Simulation summary

| Formula | Symmetry | Case | Theory | Remark | Result | experiment |
|---|---|---|---|---|---|---|
| VZn2Ga | P4/mmm | - | DFT-LDA | - | ΔE$_{f}$ -0.18 eV atom⁻¹ | - |
| MoGeO2 | C2/m | -3% biaxial strain in the (010) plane | r2SCAN meta-GGA | without LO-TO splitting | top zone-centre optical mode 623 1/cm | - |
| Ga$_{2}$Y$_{3}$N$_{5}$ | R3m | - | MACE-MPA-0 (machine-learned potential) | - | C44 14.26 GPa; Poisson's ratio ν$_{H}$ in the Hill approximation 0.385; aggregate compressional wave velocity V$_{P}$ 5.166 km s⁻¹; polycrystalline transverse sound velocity 2.233 km s⁻¹; elastic Debye temperature θ$_{D}$ 297.9 K | - |
| WSTe | F-43m | - | r2SCAN meta-GGA | - | volume 22.7 Å3/atom | - |
| ZnGeN$_{2}$ | R-3m | - | mBJ | - | reciprocal of the direction-averaged inverse hole effective mass 0.714 mₑ | - |
| Sr$_{2}$ScSbO$_{6}$ | Fm-3m | - | r2SCAN+D3(BJ) | - | orientationally averaged electronic relative permittivity ε$_{r}$,∞ 3.863; zero-frequency electronic refractive index (directional average) 1.965; birefringence Δn (n$_{e}$ − n$_{o}$) 0.000 | - |
| Sr4Se3S | Pm-3m | - | DFT (PBEsol) | - | aggregate compressional wave velocity V$_{P}$ 4.452 km s⁻¹; polycrystalline transverse sound velocity 2.622 km s⁻¹; elastic Debye temperature θ$_{D}$ 281.3 K | - |
| Pt$_{4}$Pd$_{3}$In | I4/mmm | - | r2SCAN+D3(BJ)-ATM+SOC | - | volume 15.4 Å3/atom | - |
| Ta4Mn | P-1 | - | DFT (PBEsol) | - | density of electronic states g(E) within roughly 0.4 eV on either side of the Fermi level 0.831 states/eV per atom; maximum phonon frequency at Γ (simulation cell) 228.7 1/cm | - |
| Ag2CuMg | Pmm2 | - | DFT (PBEsol) | without LO-TO splitting | top zone-centre optical mode 262 1/cm | - |
| MgWS$_{4}$ | P2/c | (100)-plane biaxial strain: -4.5% | DFT (PBEsol) | - | volume 19.3 Å3/atom | - |
| Pb$_{2}$Sn$_{2}$SeTe$_{3}$ | R3m | (0001)-plane biaxial strain: +0.5% | HSE06 hybrid DFT | - | ΔE vs. the undeformed cell 0.447 meV/atom; mean in-plane stress σ$_{∥}$ (positive = tensile) 0.277 GPa | - |
| YInCO | R-3m | - | r2SCAN meta-GGA | - | ΔE$_{f}$ -1.36 eV atom⁻¹ | - |
| TiCoAl2 | Cmmm | - | WC | - | computed electronic band gap 0.00 eV | - |
| MgCd$_{3}$SeTe$_{3}$ | R3m | +2.4% shear deformation between [11-20] and [0001] | HSE06 hybrid DFT | - | ⟨d$_{NN}$⟩ 2.758 Å; shortest Cd nearest-neighbour distance 2.668 Å; longest Cd–neighbour distance in the first coordination sphere 2.838 Å | - |
| BaAlBO$_{3}$F$_{2}$ | P6$_{3}$/m | - | HSE06+BSE | - | E$_{b}$^exc of the direct-exciton ground state 1.582 eV; index of refraction n at a wavelength of 589 nm accounting for electron-hole attraction 1.705 | - |
| F | I4/m | at 1 GPa | HSE06+D3(BJ) | - | computed electronic band gap 6.68 eV | - |
| HgZn2Te3 | C2221 | - | r2SCAN meta-GGA | - | ΔE$_{f}$ -0.44 eV atom⁻¹ | - |
| SrTe | Pm-3m | constrained to the BaTe lattice | GW (G₀W₀@HSE06) | - | computed minimum direct band gap 1.768 eV | unstrained SrTe (Fm-3m): smallest direct gap 3.6 eV (optical spectroscopy) |
| In$_{2}$S$_{3}$ | R-3 | - | DFT (PBEsol) | doubtful | orientationally averaged electronic relative permittivity ε$_{r}$,∞ 8.750; zero-frequency electronic refractive index (directional average) 2.958 | In2S3 (I41/amd): electronic permittivity 6.5; In2S3 (γ, P-3m1): refractive index 3.06 (300 K, As-doped) |
| LiSnAs | R-3m | - | DFT-LDA | - | C44 38.36 GPa; Poisson's ratio ν$_{H}$ in the Hill approximation 0.230; aggregate compressional wave velocity V$_{P}$ 4.104 km s⁻¹; polycrystalline transverse sound velocity 2.430 km s⁻¹; elastic Debye temperature θ$_{D}$ 288.6 K | - |
| CuAl$_{6}$Si$_{2}$ | P-62m | - | HISS | - | density of electronic states g(E) within roughly 0.2 eV on either side of the Fermi level 0.308 states/eV per atom | - |
| RbAuICl | Cm | constrained to the KAuICl lattice | r2SCAN meta-GGA | - | lowest q = 0 optical phonon frequency ν$_{opt}$ (minus sign if imaginary) 51.40 1/cm; orientationally averaged electronic relative permittivity ε$_{r}$,∞ 2.622; zero-frequency electronic refractive index (directional average) 1.619 | - |
| Hg$_{3}$ZnSeTe$_{3}$ | Pmm2 | - | rev-vdW-DF2 | without LO-TO splitting | top zone-centre optical mode 162 1/cm | - |